Calculated properties

We ran r2SCAN+U on BaNiInO4 [P-1] and found that its mean atomic volume is 13.6 A^3/atom.
When TeO2 (P41212) is measured, the volume is 14.70 Å³/atom (diffraction). We ran r2SCAN+D4 on TeO2 [P2_1/m] and found that its mean atomic volume is 15.7 A^3/atom.
We ran r²SCAN on ScVN2 [P6_3/mmc] and found that its mean atomic volume is 9.7 A^3/atom.
We ran r2SCAN+rVV10 on Ga3S4 [Pnnm] and found that its mean atomic volume is 23.6 A^3/atom.
We ran r2SCAN+rVV10 on MoPt3P5 [Pca2_1] and found that its mean atomic volume is 15.5 A^3/atom.
We ran r2SCAN+U on Cu3MgO4 [Pmm2] and found that its mean atomic volume is 9.9 A^3/atom.
We ran r2SCAN+rVV10 on MgSn18S41 [P1] and found that its mean atomic volume is 25.6 A^3/atom.
We ran r²SCAN on CaAu3BiF2 [P4mm] and found that its mean atomic volume is 18.1 A^3/atom.
As measured, Al2Se3 (Cc) has a volume of 24.63 Å³/atom (diffraction). When Al2Se3 [C2/m] (without spin polarization) is calculated with r2SCAN+rVV10, the mean atomic volume is 26.5 A^3/atom.
When Ga3S7 [Cc] is calculated with r2SCAN+rVV10, the mean atomic volume is 23.4 A^3/atom.
We ran r2SCAN+rVV10 on RuSiO6 [C2] and found that its mean atomic volume is 14.9 A^3/atom.
Experiment gives ZnCr2S4 (Fd-3m) a volume of 17.72 Å³/atom (diffraction). When spinel ZnCr2S4 is calculated with r²SCAN, the mean atomic volume is 17.9 A^3/atom.
When ZrSe4 [P-3m1] is calculated with r2SCAN+rVV10, the mean atomic volume is 27.6 A^3/atom.
When Ca7B2 [P31m] is calculated with r²SCAN, the mean atomic volume is 35.4 A^3/atom.
When AgGeSiTe4 [P2/c] (without spin polarization) is calculated with r2SCAN+rVV10, the mean atomic volume is 31.5 A^3/atom.
We ran r2SCAN+U+rVV10 on CrSi4O11 [P2_1] and found that its mean atomic volume is 16.2 A^3/atom.
We ran r²SCAN on Cd2Zn3O5 [P3m1] and found that its mean atomic volume is 12.3 A^3/atom.
When VWCr2 [P4/nmm] is calculated with r²SCAN, the mean atomic volume is 13.9 A^3/atom.
We ran r²SCAN on Rb3Ni2Cl9 [P2/c] and found that its mean atomic volume is 26.7 A^3/atom.
When PdAs2S4 [P2_1/c] is calculated with r2SCAN+rVV10, the mean atomic volume is 22.9 A^3/atom.
When V2MoSe6 [P-3m1] is calculated with r2SCAN+rVV10, the mean atomic volume is 20.5 A^3/atom.
We ran r²SCAN on BaPbZr2O6 [Pmc2_1] and found that its mean atomic volume is 14.8 A^3/atom.
When Fr2RbScF6 [Fm-3m] is calculated with r²SCAN, the mean atomic volume is 21.1 A^3/atom.
We ran r2SCAN+rVV10 on Zn2OSe [P4/nmm] and found that its mean atomic volume is 18.2 A^3/atom.